compound; space group; case; observed; method; calculated band gap [eV]
orthorhombic V2AuS4; #44; (110) slab, film thickness 15.3 Å; -; PBEsol; 0.0
H3CdSI3; P1; sheet, 2 layers; -; r²SCAN+rVV10; 2.6
LiYbO2; -; (001)-cut slab, approximately 7 Å thick, with Y on the outermost Yb sites; -; WC; 0.0
hexagonal BaZnGe; #194; (11-20) slab, film thickness 4.4 Å; -; PBEsol; 0.4
orthorhombic Zn3S2Se; #36; -; -; HSE06; 2.9
ThCr2Si2-type TbFe2Ge2; -; -; -; r²SCAN+SOC; 0.0
Nb2O5; P-1; -; Nb2O5 (phase not stated): band gap 3.4 eV (approximate); evGW0@PBEsol; 4.1
orthorhombic Sr3Bi2O; #63; -; -; HSE06; 0.0
rhombohedral YBiO3; #148; (0001) slab, film thickness 14.8 Å; YBiO3 (defective fluorite-type cubic, Fm-3m): smallest direct gap 3.6 eV (film, spectroscopic ellipsometry and optical transmission); r²SCAN; 2.8
orthorhombic LaGa4Al; #63; (110) slab, film thickness 8.6 Å; -; r²SCAN; 0.0
CaAl2Si2-type BaMg2As2; -; (11-20) slab, film thickness 6.7 Å; -; LDA; 0.6
RhCo2Pt; -; (100)-cut slab, ≈7-Å-thick layer; -; r²SCAN; 0.0
Na2WO4; R-3; -; -; r²SCAN; 5.3
rhombohedral Ti2CAs; #166; (11-20) slab, film thickness 9.5 Å; -; HSE06; 0.0
rhombohedral ScMoO2; #166; -; -; HISS; 0.0
monoclinic Pb3STeSe; #5; -; -; BEEF-vdW; 0.4
orthorhombic GaAl4AsSb4; #44; (100) slab, film thickness 4.3 Å; -; HSEsol; 2.1
rock-salt MgSe; #225; -; MgSe (zinc blende, F-43m): band gap 4.05 eV (300 K); r²SCAN; 2.5
Ni3In; P63/mmc; (0001) surface, 6.2 Å film; bulk Ni3In (P63/mmc): band gap 0 eV (a metal, no gap); HSE12s; 0.0
tetragonal BaPt2As2; #139; (100) slab, film thickness 8.9 Å; -; HSE06; 0.0
tetragonal Mg5Zn4; #139; (100) slab, film thickness 4.4 Å; -; HSEsol; 0.0
orthorhombic InGa4As4Sb; #44; (100) slab, film thickness 8.3 Å; -; PBEsol+D3; 0.8
monoclinic CuC4N2H4Cl2; #12; 2D slab, 1-layer; -; r²SCAN+D3(BJ)-ATM; 1.3
KBaSb; P63/mmc; (11-20) surface, 6.0 Å film; -; GW (G0W0 from PBEsol); 0.9